Simulation summary

Crystal  Space group  experiment  Theory  Remark  Atomic volume [A^3/atom]
GeLi2S4Zn  Fmm2  GeLi2S4Zn (Pc): volume 19.84 Å³/atom (296 K, diffraction)  DFT (PBEsol)  doubtful: it relaxed to a cell whose proportions differ from the given one's by over 8%  19.6
Mg2Ge2PAs3  P1  -  HSE06 hybrid DFT  -  23.9
GeSi5  R32  -  DFT-LDA  -  19.9
Cu3Ni2Ti  R3m  -  DFT-LDA  -  11.5
Bi2SSb2Te5  Cm  -  SevenNet-l3i5+D3(BJ) (machine-learned potential)  -  31.0
Y5PtAu4  P4/mmm  -  MACE-MPA-0 (machine-learned potential)  -  23.1
Cu3Ga  Pmmn  -  PET-OMAD-S (machine-learned potential)  -  12.0
AlRh3  I4/mmm  -  r2SCAN meta-GGA  -  13.7
ordered PbSe0.25Te0.75  P-1  -  GFN1-xTB (tight binding)  -  28.9
IrTa3Zr2  P6_3/mmc  -  MACE-MPA-0 (machine-learned potential)  -  19.4
Pd3Pt3W2  C222  -  EAM (force field)  -  15.8
MgPb2S3  P-3m1  -  r2SCAN meta-GGA  -  23.6
Mn4Pt4Ni5  I4/m  -  DFT (PBEsol)  not the ground state  12.6
Co2CuAgAl4  C222  -  HSE06 hybrid DFT  -  12.9
AsC6SbTi8  P2/m  -  r2SCAN meta-GGA  -  12.2
HfPd6Ti2Zr3  Cmmm  -  r2SCAN+SOC  -  17.5